Compound  Space group  Functional  Remark  Result  lab value
Zn-Al compound Zn7Al  No. 225  r²SCAN  -  volume 15 Å³ per atom  -
Ti-Ta-Re-Mo compound TiTaRe2Mo4  No. 166  WC  -  density of states within about 0.2 eV of the Fermi level 0.441 states/eV per atom  -
Tl2PbCl6  P-3m1  r²SCAN  -  lowest optical phonon at the zone centre (negative if imaginary) -28.94 cm⁻¹  -
Ta-Ga compound Ta3Ga2  No. 127  GGA-PBEsol  -  bulk modulus 202 GPa  -
tin lead telluride (SnPb5Te6)  No. 162  PET-OMat-S (machine-learned potential)  -  volume 36 Å³ per atom  -
beryllium copper gallium telluride (BeCuGaTe3)  No. 8  HSE06  -  calculated band gap 1.2 eV  -
ordered Sc0.5Al0.5N  No. 65  optPBE-vdW  doubtful: the cell and its end members may not have kept one structure  energy of mixing from AlN and ScN in the P42/mnm structure 86.24 meV/atom  -
sodium potassium telluride (NaKTe)  No. 216  rSCAN  -  volume 39 Å³ per atom  NaKTe (Pnma): volume 33.78 Å³/atom (diffraction)